Calculated properties

Q: What does DFT (r2SCAN) give for CsAgHgS$_{2}$ (space group I-4m2, tetragonal)?
A: The ρ is 6.23 g cm⁻³, the formation energy with respect to competing phases is 62 meV/atom and the cohesive energy (E$_{coh}$) is 2.58 eV per atom.

Q: What does DFT (r2SCAN) give for Hg$_{3}$S$_{2}$Cl$_{2}$ (space group Cmcm, orthorhombic)?
A: The ΔH$_{f}$ is -0.52 eV per atom.

Task: estimate the DFT-PBE result for L12 ScPt3 (space group Pm-3m).
Answer: ΔH$_{f}$ -1.04 eV per atom
As measured, it has a formation enthalpy of -380 kJ/mol, or -0.98 eV/atom.

Task: estimate the hybrid DFT (HSE06) result for Sr$_{2}$MgSi$_{2}$O$_{7}$ (space group P2$_{1}$/c, monoclinic).
Answer: computed band gap 6.28 eV
When Sr2MgSi2O7 (P-421m) is measured, the optical gap is 7.29 eV (powder, 10 K, host exciton peak in synchrotron VUV excitation spectrum).

Q: What does DFT-PBE give for CrSCl (space group Pmmn, orthorhombic)?
A: The ΔH$_{f}$ is -0.94 eV per atom.

Q: What does DFT-PBE give for KAl(SO$_{4}$)$_{2}$ (space group P-3, trigonal)?
A: The ρ is 2.60 g cm⁻³, the formation energy with respect to competing phases is -35 meV/atom and the cohesive energy (E$_{coh}$) is 4.81 eV per atom.
Experiment gives KAl(SO4)2 (P321) a density of 2.75 g/cm³.

Q: What does r2SCAN+rVV10 give for Tl$_{2}$Te (space group Fm-3m, cubic)?
A: The ρ is 7.62 g cm⁻³, the cohesive energy (E$_{coh}$) is 2.62 eV per atom and the N(E$_{F}$) is 0.03 per eV per atom.
Measurements on Tl2Te (C2/c) find a cohesive energy of 2.22 eV per atom (heats of formation).

Task: estimate the DFT (r2SCAN) result for YbScS$_{2}$ (space group R-3m, rhombohedral).
Answer: volume per atom 19.3 Å^3/atom

Q: What does r2SCAN+rVV10 give for LiB(OH)$_{4}$ (space group P2$_{1}$, monoclinic)?
A: The ΔH$_{f}$ is -1.68 eV per atom.
In experiments on LiB(OH)4 (Pbca), the formation enthalpy is -1627.5 kJ/mol.

Q: What does DFT (r2SCAN) give for W$_{2}$OsB$_{2}$ (space group Immm, orthorhombic)?
A: The shear modulus is 177.3 GPa and the E-modulus is 456 GPa.

Q: What does HSEsol give for Ag2PdBr6 (space group Pnnm)?
A: The total magnetic moment per atom is 0.00 μ_B/atom.

Q: What does DFT (r2SCAN) give for BaWO$_{4}$ (space group Cmc2$_{1}$, orthorhombic)?
A: The total magnetic moment per atom is 0.00 μ_B/atom.

Q: What does DFT-PBE give for Mg5Be2B12 (space group R-3m)?
A: The ρ is 2.59 g cm⁻³, the formation energy with respect to competing phases is 26 meV/atom, the cohesive energy (E$_{coh}$) is 4.83 eV per atom and the N(E$_{F}$) is 0.21 per eV per atom.

Q: What does DFT (r2SCAN) give for Li$_{2}$MgHfO$_{4}$ (space group I-4m2, tetragonal)?
A: The computed direct gap E$_{g}$^dir is 4.36 eV.

Q: What does DFT (r2SCAN) give for LiCuPt$_{2}$O$_{6}$ (space group Cm, monoclinic)?
A: The ρ is 6.33 g cm⁻³, the formation energy with respect to competing phases is 87 meV/atom and the cohesive energy (E$_{coh}$) is 4.19 eV per atom.

Q: What does r2SCAN+rVV10 give for trigonal OsLa2I2 (space group P-3m1)?
A: The ρ is 6.92 g cm⁻³, the formation energy with respect to competing phases is 249 meV/atom and the cohesive energy (E$_{coh}$) is 4.89 eV per atom.

Q: What does hybrid DFT (HSE06) give for LiBeAs (space group F-43m, cubic)?
A: The computed direct gap E$_{g}$^dir is 3.44 eV.

Q: What does PBE+U linear response, Monte Carlo give for VReF$_{6}$ (space group P4/mmm, tetragonal) (transition: Néel)?
A: The Néel point calculated by the linear-response method is 450 K.

Q: What does r2SCANh give for Cs$_{2}$AgF$_{6}$ (space group I4/mmm, tetragonal)?
A: The computed band gap is 1.68 eV.

Q: What does r2SCAN+U give for rosiaite-type MnSb$_{2}$O$_{6}$?
A: The maximum magnetic moment on an individual atom is 4.37 μB, the magnetic polarization J is 0.00 T and the energy of the lowest non-ferromagnetic order relative to the ferromagnetic state is -3 meV per magnetic atom.
Measurements on it find a saturation moment per atom of 0.5444 μB (powder, in a saturating field, 2.4 K, pulsed-field magnetisation up to 25 T). Measurements on MnSb2O6 (P321) find an ordered moment of 4.12 μB (for Mn, 6 K, neutron powder diffraction).

Q: What does r2SCAN+rVV10 give for LaGeI (space group P-3m1, trigonal)?
A: The bulk modulus B$_{0}$ is 28 GPa.

Q: What does PBE+U give for Ba2Fe6O11 (space group R3)?
A: The ΔH$_{f}$ is -2.02 eV per atom.

Task: estimate the DFT (r2SCAN) result for Sc$_{2}$NiSi$_{2}$ (space group P4/mbm, tetragonal).
Answer: total magnetic moment per atom 0.00 μ_B/atom

Q: What does PBEsol, Reuss's bound at 300 K give for Ba$_{2}$ClF$_{3}$ (space group P4/nmm, tetragonal)?
A: The PBEsol Reuss bulk modulus K$_{R}$ at 300 K is 49 GPa.

Task: estimate the a test of r2SCAN+U's magnetic order (no splitting calculated) result for CaTi2O4-type FeCr$_{2}$O$_{4}$.
Answer: HSE06 mean altermagnetic band splitting 0.000 eV

Q: What does DFT (r2SCAN) give for Li$_{2}$Ni$_{7}$Si$_{3}$ (space group I4/mmm, tetragonal)?
A: The ΔH$_{f}$ is -0.45 eV per atom.

Task: estimate the DFT (r2SCAN) result for LiV$_{3}$O$_{6}$ (space group P2$_{1}$/c, monoclinic).
Answer: ΔH$_{f}$ -2.60 eV per atom

Task: estimate the DFT-PBE result for NaCuZnS$_{2}$ (space group P3m1, trigonal).
Answer: volume per atom 18.8 Å^3/atom

Q: What does DFT (r2SCAN) give for CaBe3O4 (space group Ama2)?
A: The volume per atom is 9.6 Å^3/atom.

Q: What does DFT (r2SCAN) give for BaCe2O4 (space group Fd-3m)?
A: The shear modulus is 27 GPa and the E-modulus is 75 GPa.

Q: What does DFT (r2SCAN) give for NdFeN$_{2}$ (space group P3$_{1}$21, trigonal) (remark: 4f moments left out)?
A: The maximum magnetic moment on an individual atom is 2.93 μB, the magnetic polarization J is 0.00 T and the energy of the lowest non-ferromagnetic order relative to the ferromagnetic state is -720 meV per magnetic atom.

Q: What does a fit to the RPA's screening (on r2SCAN's bands) give for LiBH$_{4}$ (space group Cc, monoclinic)?
A: The inverse screening length is 1.23 Å⁻¹.